First-principles data

In8P7As [#47], neutral P vacancy defect (site 3 of 4), 32-atom supercell
functional: LDA
density of states within about 0.4 eV of the Fermi level: 0.407 states/eV per atom

ZrTa5Mo6 [Immm]
functional: r2SCAN
formation energy: -0.14 eV per atom

Ba2MgGa4Al3 [#21]
functional: HSE06
density of states within about 0.4 eV of the Fermi level: 0.248 states/eV per atom

PdAu6Sn [#187], Pb incorporated on the Sn sublattice, 1-in-6 replacement
functional: r2SCAN+rVV10
substitution energy: 0.45 eV

wurtzite-stannite CZGS, Cl incorporated on the S sublattice (site 1 of 3), 1-in-16 replacement
functional: r2SCAN+D3(BJ)
remark: doubtful: it includes the strain energy of another functional's geometry
substitution energy: 0.74 eV

AuAlClBr3, Se substituting for Br (site 2 of 3) in a sheet, 1 in 18
functional: r2SCAN
lattice constant a: 6.407 Å
lattice constant b: 6.831 Å
height between the outermost atoms: 4.032 Å
mean distance from the doped site to its 2 nearest neighbours: 2.374 Å
change in area per atom: -1.453 %

MgZr2In (100) [#139], 4.4 Å slab
functional: r2SCAN+SOC
computed band gap: 0.00 eV

CaIrAlGa5 [#99]
functional: PBEsol
formation energy: -0.35 eV per atom

calcium sulphate [#181], neutral native S interstitial, 54-atom supercell
functional: r2SCAN-L
computed widest gap near the Fermi level: 3.380 eV
computed gap between filled and empty levels: 3.380 eV

NbV5Ni2 [#115]
functional: SevenNet-0 (machine-learned potential)
shear modulus (Hill average): 49.77 GPa
Young's modulus (Hill average): 136.5 GPa
highest zone-centre vibration of the computed cell: 245.8 cm⁻¹
energy of mixing from V3Ni and Nb3Ni in the Pm-3n structure: 34.05 meV/atom
Poisson's ratio (Hill average): 0.371
longitudinal speed of sound in a polycrystal: 5.835 km/s

Hf2Ni3Cu4 [C2/m], (001) surface, 12.0 Å film
functional: vdW-DF-C09
computed band gap: 0.00 eV

Sc2VO5 [#82], Nb incorporated on the vanadium sublattice (4-fold site), 1-in-5 replacement
functional: PBEsol
substitution energy: -0.49 eV

SrZrPI (11-20) [#160], 4.0 Å slab
functional: HSE06
computed smallest direct gap: 0.404 eV

Y3Sb [P1]
functional: MVS
density of states within about 0.4 eV of the Fermi level: 1.110 states/eV per atom

Gd3InO6 [#36], neutral native Gd interstitial, 40-atom supercell
functional: HSE06
computed widest gap near the Fermi level: 1.785 eV
computed gap between filled and empty levels: 0.302 eV
net spin moment of the cell: 90 μB
largest spin moment on one atom: 6.924 μB

Ag2SnSTe2 [#36]
functional: PET-OMAD-S (machine-learned potential)
bulk modulus: 45 GPa

Ba3Ca [#12]
functional: r2SCAN
density of states within about 0.4 eV of the Fermi level: 1.731 states/eV per atom

Rb2PdPtO4 [#38]
functional: r2SCAN
formation energy: -0.99 eV per atom

NbCoGe (010) [#62], 5.6 Å slab
functional: r2SCAN+rVV10
surface energy: 2.95 J/m²

SrCa3Cd4P6 [#8]
functional: PET-OMAD-S (machine-learned potential)
transverse speed of sound in a polycrystal: 2.719 km/s
elastic Debye temperature: 320.8 K

cubic SrTiO3 [Pm-3m], Zr substituting for Sr, 1 in 8
functional: PBEsol+U
remark: doubtful: the moment doesn't fit the electron count, so bands are partly filled on this k-mesh
computed widest gap near the Fermi level: 2.406 eV
computed gap between filled and empty levels: 0.000 eV
expt.: undoped SrTiO3 (perovskite, Pm-3m): band gap = 3.27 eV

C11b Cr2Al [#139], Be incorporated on the Cr sublattice, 1-in-18 replacement
functional: r2SCAN
density of states within about 0.4 eV of the Fermi level: 0.687 states/eV per atom

NbMo2Se4Te2, neutral Te-on-Se antisite (next to 2 Mo and 1 Nb) in a sheet, 27-atom cell
functional: HSE06
remark: doubtful
work function: 5.36 eV

PdZrAs2 [#129]
functional: r2SCAN
formation energy: -0.81 eV per atom